rock-salt CdTe (Fm-3m) by PET-OMat-S (machine-learned potential) -> bulk modulus K 42 GPa; vs measured: bulk modulus = 68.7 GPa (6-coordinate, high-pressure phase)
alpha-GeTe by PET-OMAD-S (machine-learned potential) -> bulk modulus K 40 GPa; vs measured: bulk modulus = 36.7 GPa (resonant ultrasound spectroscopy at room temperature)
In3Al3N2P4 (P3m1) by MACE-MPA-0 (machine-learned potential) -> bulk modulus K 84 GPa
MgZnO2 (I-42d) by DFT (PBE) -> bulk modulus K 122 GPa
Au5Sb (R32) by PET-OMat-S (machine-learned potential) -> bulk modulus K 115 GPa
HfZrGe2O8 (Pm) by MACE-MPA-0 (machine-learned potential) -> bulk modulus K 92 GPa
hcp Al, relaxed from hcp by DFT (PBEsol) -> bulk modulus K 79 GPa; vs measured: Al (Fm-3m): bulk modulus = 72 GPa (298 K)
Ga2PSb (P-4m2) by DFT (PBEsol) -> bulk modulus K 65 GPa
Zn3Se2Te (P-3m1) by DFT (PBEsol) -> bulk modulus K 76 GPa
AgBr (Fm-3m), cell parameters taken from AgCl by PBE+D3 -> bulk modulus K 83 GPa; vs measured: unstrained AgBr (rock salt, Fm-3m): bulk modulus = 40.5 GPa (single crystal, 300 K, adiabatic, from single-crystal elastic constants, ultrasonic pulse)
GeSi11 (P3m1) by GFN1-xTB (tight binding) -> bulk modulus K 83 GPa
Mg2MnRhNi4C2 (I4/mmm) by PET-OMat-S (machine-learned potential) (remark: not the ground state) -> bulk modulus K 169 GPa
Hg2SSe (R3m), cell parameters taken from Cd2SSe by DFT (PBEsol) -> bulk modulus K 63 GPa
In5AlP6 (Cm) by MACE-MPA-0 (machine-learned potential) -> bulk modulus K 73 GPa
HgCd2SSe2 (Imm2) by PET-OMat-S (machine-learned potential) -> bulk modulus K 46 GPa
GaAl2BN4 (P1) by PET-MAD-S 1.6 (machine-learned potential) (remark: doubtful: the cells may differ in a second way, such as a distortion that only some of them made, so their differences needn't come from the stated change) -> bulk modulus K 198 GPa